DFT results

Sr3YZn4 (P4/mmm), (110) surface, 5.3 Å film / hybrid DFT (HSE06) / workfunction: 2.78 eV
Ta3W4Mo (P4/mmm) / DFT (PBEsol) / lowest zone-center optical phonon frequency (negative if imaginary): 60.75 cm⁻¹
LiYCu$_2$P$_2$ (P$\bar{3}$m1) / PET-OMAD-S (machine-learned potential) / mean atomic volume: 14.5 A^3/atom
Mg$_2$NiAg (Fm$\bar{3}$m), Au on the Ag site, 1 in 8 / mBEEF / near-Fermi-level density of states (DOS, window half-width ≈ 0.4 eV): 0.408 states/eV per atom
CsTl$_4$I$_5$ (010) (Immm), 10.6 Å film / GAM / ionization energy: 5.05 eV
TiAl3-type Pd3In (I4/mmm), Ga substituting for In, 1 in 8 / DFT (r2SCAN) / cell parameter a: 4.121 Å / lattice constant c: 7.455 Å / mean distance between the dopant and its 12 nearest neighbours: 2.781 Å / volume change per atom: -0.989 %
Sc4TiN4 (I4/m), (100) surface, 10.4 Å film / hybrid DFT (HSE06) / calculated bandgap: 0.00 eV
SnI$_2$O$_6$F$_2$ (P2$_1$) / HSE06+D3 / mean atomic volume: 14.9 A^3/atom; vs experimental value: volume = 14.82 Å³/atom (293 K, diffraction)
Mo3VS6Se2 (P-6m2), neutral H interstitial, 36-atom cell, from the pure elements / TM (remark: doubtful: it includes the strain energy of another functional's geometry) / defect formation energy: -0.24 eV
HfTi2C2N (P3m1), (11-20) surface, 9.3 Å film / HSE03+SOC / near-Fermi-level density of states (DOS, window half-width ≈ 0.2 eV): 0.279 states/eV per atom
ordered Ga$_{0.4}$Al$_{0.6}$As$_{0.2}$Sb$_{0.8}$ (010) (Cm), 6.4 Å film / DFT (LDA) (remark: doubtful: it includes the strain energy of another functional's geometry) / surface energy per unit area: 0.73 J/m²
GaB4AsP3Sb (P1) / PET-OMAD-S (machine-learned potential) / formation enthalpy: -0.13 eV per atom
LiMnIrO6 (P312), (11-20) surface, 10.0 Å film / DFT (PBEsol) (remark: doubtful) / magnetic moment per atom: 0.11 μB per atom
Ca$_2$ScBiO$_6$ (010) (P2$_1$/c), 11.5 Å film / DFT (LDA) (remark: doubtful: it includes the strain energy of another functional's geometry) / surface energy per unit area: 1.41 J/m²
hexagonal K₂ThF₆ (P-62m), neutral vacant fluorine site (Vac_F) (10-fold site), supercell of 27 atoms / DFT (r2SCAN) / average outward displacement of the defect's nearest neighbors: -0.029 Å / max. displacement of host atoms: 0.071 Å
Fe2C (Pbcm), (010) surface, 7.3 Å film / GAM / near-Fermi-level density of states (DOS, window half-width ≈ 0.2 eV): 0.677 states/eV per atom / spin polarisation near the Fermi level: -29.00 % / highest spin magnetic moment among all atomic sites: 3.054 Bohr magnetons